- Na2CuF4 [P21/c], +2.4% biaxial strain in the (010) plane: HSE largest atomic spin magnetic moment 0.810 μB
- C13H10N4O5 [C2], at 1.5 GPa: HISS (remark: doubtful) electron effective mass 2.58 mₑ
- Ge2H6O2S [Cmcm], -1.5% uniaxial strain along [010]: HSE06+D3 electron effective mass 0.77 mₑ
- W3ReS7Te [P3m1, No. 156]: SCAN+rVV10 net spin moment 0.05 μ_B/atom
- MgGeO3 [R3], -3.6% biaxial strain in the (0001) plane, other dimensions held: GGA-PBEsol calculated minimum direct energy gap 3.322 eV [experiment: unstrained MgGeO3 (Pbca): optical gap 5.68 eV (polycrystal, 295 K, diffuse reflectance)]
- AlV3N2 [P63/mmc, No. 194]: DFT-LDA electronic density of states near the Fermi level (within about 0.4 eV) 0.866 states/eV per atom
- ScZr4TiGe4 [P4/m]: GGA-PBEsol cell volume per atom 18.5 A^3/atom
- In5Sb3As2 [C2, No. 5]: GGA-PBEsol cell volume per atom 31.9 A^3/atom
- 4H-silicon carbide, starting from P63mc structure 2: GFN1-xTB (tight binding) calculated energy gap 2.42 eV [experiment: band gap 3.28 eV (4H, p-type)]
- NiCoPt2Ge2 [P-4m2, No. 115]: PBEsol+SOC electronic density of states near the Fermi level (within about 0.2 eV) 0.461 states/eV per atom
- NiPt7 [I4/mmm, No. 139]: GGA-PBEsol (remark: not the ground state) cell volume per atom 14.5 A^3/atom
- KReBr6 [R-3]: PET-OMat-S (machine-learned potential) bulk modulus K 7 GPa